Task: estimate the MACE-MPA-0 (machine-learned potential) result for cesium triiodide in #62.
Answer: E_f -1.0 eV per atom
Experiment gives it a formation enthalpy of -361.9 kJ/mol (298.15 K, National Bureau of Standards evaluation of measurements).

Q: What does PET-OMat-S (machine-learned potential) give for neutral silicon on the germanium site in ordered CoGe0.25Si0.75 in #146 (32-atom supercell, elemental reference states)?
A: The energy of formation is -1.0 eV.

Q: What does revPBE+D3 give for a 2D sheet of ordered AlTe0.5Se0.5 (remark: doubtful)?
A: The IP is 5.3 eV.

Task: estimate the PBEsol result for a (001)-oriented orthorhombic-I hafnium oxide surface (thickness t = 5.0 Å).
Answer: electron affinity χ 4.1 eV
When HfO2 (phase not stated) is measured, the electron affinity is 2.7 eV.

Task: estimate the LDA result for Sc2VN3 in #164 (remark: without LO-TO splitting).
Answer: highest-frequency Γ mode without LO–TO splitting 650 cm-1

Task: estimate the LAK result for a sheet of WMoTeSe3 (remark: doubtful).
Answer: electron affinity χ 3.4 eV

Task: estimate the PBE0@PBE result for neutral selenium on the sulfur site (site 3 of 3) in Zn5S3SeTe in #8 (supercell of 30 atoms).
Answer: theoretical largest spacing between adjacent energy levels near the Fermi level 1.839 eV and theoretical electronic gap between occupied and empty levels 1.839 eV

Task: estimate the PBE result for carbon substituting for nitrogen in Hf3AlN in #63 (site fraction 1/6) (remark: doubtful: it includes the strain energy of another functional's geometry).
Answer: energy of substitution 1.7 eV

Q: What does PBE+D3(BJ) give for a 2D sheet of ordered GaTe0.5Se0.5 (remark: doubtful)?
A: The electron affinity χ is 4.1 eV.

Task: estimate the PBE result for a neutral missing mercury atom in Mg6HgSn in #123 (supercell of 32 atoms).
Answer: average nearest-neighbor outward relaxation at the defect site 0.011 angstrom and maximum host-atom displacement 0.058 angstrom

Q: What does WC give for a (001)-oriented yttrium niobate surface in #13 (thickness t = 5.3 Å)?
A: The IP is 7.3 eV.

Task: estimate the PBEsol result for Al2CS in #156.
Answer: lattice constant a 3.436 angstrom and lattice constant c 6.029 angstrom